First-principles data

Task: estimate the DFT-PBEsol result for Mg$_{2}$Co$_{3}$Pt$_{3}$C$_{2}$ (P$\bar{4}$m2, No. 115).
Answer: V/N 12.5 Å³ per atom

Q: What does MACE-MPA-0 (machine-learned potential) give for PtLiSi (F-43m)?
A: The V/N is 15.6 Å³ per atom.

In experiments on unstrained PbS (Fm-3m), the volume is 25.86 Å³/atom (120 K, diffraction).
Q: What does DFT (LDA) give for galena (PbS) (Fm-3m) (+0.75% uniaxial strain along [001])?
A: The V/N is 25.2 Å³ per atom.

Q: What does PW91 give for Ru$_{6}$Ir (P$\bar{3}$m1, No. 164) (at p = 6 GPa)?
A: The V/N is 13.7 Å³ per atom.